Computed values

Rb2ZrF6 [P-3m1] by PBE+D3 -> volume 17.8 Å^3/atom; vs measured: volume 17.60 Å³/atom (diffraction)
olivine lithium ferrophosphate by rev-vdW-DF2 -> volume 10.3 Å^3/atom; vs measured: volume 10.41 Å³/atom (293 K, diffraction)
jeppeite (potassium hexatitanate) [No. 12] by BEEF-vdW -> volume 13.2 Å^3/atom; vs measured: volume 12.73 Å³/atom (diffraction)
B2 LaMg [Pm-3m] by optB86b-vdW -> volume 30.4 Å^3/atom; vs measured: volume 31.05 Å³/atom (diffraction)